Computed values

We ran HSE on Cd₆ZnSe₇ in R3m, No. 160 (same cell size and shape as Cd₆ZnS₇) and found that its calculated smallest direct gap is 1.822 eV.
When Cd3Hg2Se5 in R3m (+0.5% biaxial strain in the (10-10) plane) is calculated with HSE, the calculated smallest direct gap is 0.641 eV.
When Rb₂NaAuO in P4/mmm, No. 123 is calculated with HSE, the calculated smallest direct gap is 1.762 eV.
We ran GW (G0W0@HSE06) on PbTiS₃ in P4mm, No. 99 and found that its calculated smallest direct gap is 1.821 eV.
We ran GW (G0W0@HSE06) on ordered Sc₀.₅Al₀.₅N in Cmmm, No. 65 and found that its calculated smallest direct gap is 2.401 eV.
Experimentally, YN (Fm-3m) has a smallest direct gap of 1.45 eV (powder, optical absorption edge). When yttrium nitride (YN) in P6₃/mmc, No. 194 is calculated with DD-r²SCANH, the calculated smallest direct gap is 2.229 eV.
When RaAlInTe4 in I222 is calculated with GGA-PBEsol, the calculated smallest direct gap is 1.368 eV.
We ran RS-DDH+SOC on MgAg₂TiS₄ in I-4, No. 82 and found that its calculated smallest direct gap is 2.836 eV.
When K₂SnMg₂Te₄ in C2/m, No. 12 is calculated with HSE, the calculated smallest direct gap is 1.779 eV.
We ran r²SCAN on RbC₂O₂ in C2/m, No. 12 and found that its calculated smallest direct gap is 3.135 eV.
When ordered K₀.₂Na₀.₈Br in R-3m, No. 166 (same cell size and shape as KNa₄Cl₅) is calculated with LDA, the calculated smallest direct gap is 4.649 eV.
Experiment gives MgZnO2 (alloy, P63mc) a band gap of 4.5 eV (film). When MgZnO2 in P-6m2 is calculated with DD-RSH-CAM, the calculated smallest direct gap is 5.439 eV.
We ran DD-PBE0 on Cd₆SeTe₅ in R3, No. 146 and found that its calculated smallest direct gap is 1.371 eV.
When ordered AlP₀.₆Sb₀.₄ in I-4m2, No. 119 is calculated with HSE, the calculated smallest direct gap is 1.534 eV.
When GaB₃Sb₂As₂ in Cm, No. 8 ([010] axis strained uniaxially by +1%) is calculated with HSE, the calculated smallest direct gap is 0.718 eV.
We ran r²SCAN0 on RbBe₄As₃ in P4/mmm, No. 123 and found that its calculated smallest direct gap is 2.409 eV.